DFT-r2SCAN run on (021)-oriented orthorhombic Ni₅ThSi₃ surface (Cmcm, #63), non-spin-polarized finished: work function = 3.96 eV
r²SCANh run on orthorhombic SnZn₂₄Mg₁₁O₃₆ (Fmm2, #42) finished: atomic volume = 11.9 Å3/atom
r²SCAN+rVV10 run on tetragonal ZnKAs (P4/nmm, #129), elements: metals finished: minimum anti-site pair energy = 3.41 eV
DFT-HSE06 run on monoclinic Al₂InP₃ (Cc, #9) finished: calculated bandgap energy = 2.30 eV
DFT-r2SCAN run on NaCaAsO4 (Cmcm) finished: shear modulus of elasticity = 39 GPa, modulus of elasticity in tension = 101 GPa
DFT-HSE06 run on β-Co₂SiO₄ finished: largest atomic magnetic moment = 2.63 μB, spontaneous magnetization = 0.00 T, energy of the lowest non-ferromagnetic order relative to the ferromagnetic state = -23 meV per magnetic atom [expt.: Co2SiO4 (orthorhombic, Pnma): ordered moment 3.3 μB (for Co, 4.2 K)]
DFT-r2SCAN run on tetragonal Ga₅Zn₃La₂ (P4̄m2, #115) finished: shear modulus of elasticity = 47 GPa, modulus of elasticity in tension = 118 GPa
DFT-r2SCAN run on orthorhombic CaGe₂O₅ (Pbam, #55) finished: bulk modulus K = 167 GPa
DFT-r2SCAN run on BaSm2FeTe5 (I4/mcm) finished: D_calc = 6.55 g cm⁻³, energy relative to competing phases = 110 meV per atom
DFT-r2SCAN run on monoclinic MoBiO₄ (P2/c, #13) finished: D_calc = 7.85 g cm⁻³, energy relative to competing phases = 77 meV per atom, cohesive energy Ec = 4.97 eV/atom
r²SCAN+rVV10 run on Na2Nb5O9 (P4/mmm), (001) surface finished: γ_surf = 1.19 J/m^2
DFT-r2SCAN run on Fe13Si3 (Pm-3m), (100) surface finished: γ_surf = 2.21 J/m^2
DFT-r2SCAN run on orthorhombic Nb₁₄S₅ (Pnma, #62), Nᵢ finished: interstitial nitrogen binding energy = 2.24 eV, change in cell volume induced by one extra nitrogen atom = 4.5 Å3, change in total magnetization of the cell upon insertion of one N atom = 0.00 μB
DFT-r2SCAN run on FeP4 (C2221) finished: atomic volume = 14.1 Å3/atom [expt.: volume 14.13 Å³/atom (diffraction)]
r²SCAN+rVV10 run on orthorhombic CdAg₂GeS₄ (Pna2₁, #33) finished: bulk modulus K = 62 GPa
DFT-r2SCAN run on CaMg4Au2 (P42/mnm), (201) surface finished: γ_surf = 0.88 J/m^2
DFT-r2SCAN run on GdFe2GeC (Cmcm) finished: bulk modulus K = 133 GPa
G0W0@r²SCAN run on orthorhombic WIn₂O₆ (P2₁2₁2₁, #19), start: r²SCAN finished: minimum direct gap from r²SCAN-based G₀W₀ = 4.44 eV, difference between the direct and fundamental band gaps (G0W0 from r2SCAN) = 0.00 eV
r²SCAN+rVV10 run on Ba3ZnO4 (Pnma) finished: atomic volume = 17.5 Å3/atom
DFT-PBEsol run on Nb12InSn3 (Pmmm), (122) surface finished: work function = 4.05 eV
r²SCAN+rVV10 run on (100)-oriented monoclinic Bi₂In₅Te surface (Cm, #8) finished: γ_surf = 0.46 J/m^2
DFT-HSE06 run on Cu2ZnSiSe4 (Pmn21), neutral Se vacancy finished: total magnetic moment change ΔM upon vacancy formation = 0.00 μB
RPBE run on Nb3Mo (Fm-3m), (110) surface, slab: large finished: RPBE adsorption energy of O = -1.999 eV
r²SCAN, against HSE06's band edges run on La3Sb5O12 (I-43m), Hg on Sb's site finished: donor level below the CBM = 3.25 eV, acceptor level above the VBM = 1.06 eV, deepest defect level measured from the nearest band edge = 1.06 eV